[PBEsol+DMFT] V6CrOs3Ru2 (Immm): calculated Eg = 0.00 eV
[HSE12s] TaSn3S2Se6 (P2/m): calculated Eg = 0.00 eV
[HSE] Mg2Si (Fm-3m): calculated Eg = 0.57 eV [measured: band gap 0.77 eV (antifluorite, 0 K, indirect)]
[r²SCAN] SnSi8C(11-20) surface (R3m), 5.6 Å film: calculated Eg = 0.00 eV
[HSE12] GaTaO4 (Pna21), (010) surface, 9.3 Å film: calculated Eg = 5.36 eV [measured: bulk GaTaO4 (P2/c): band gap 4.61 eV (powder, diffuse reflectance)]
[r²SCAN] CoMoAs2(10-10) surface (P63/mmc), 11.8 Å film: calculated Eg = 0.00 eV
[r²SCAN] Fe5MnCoNi5 (Cm): calculated Eg = 0.00 eV
[AM05] Sr3SeTe2(100) surface (Immm), 9.1 Å film: calculated Eg = 2.20 eV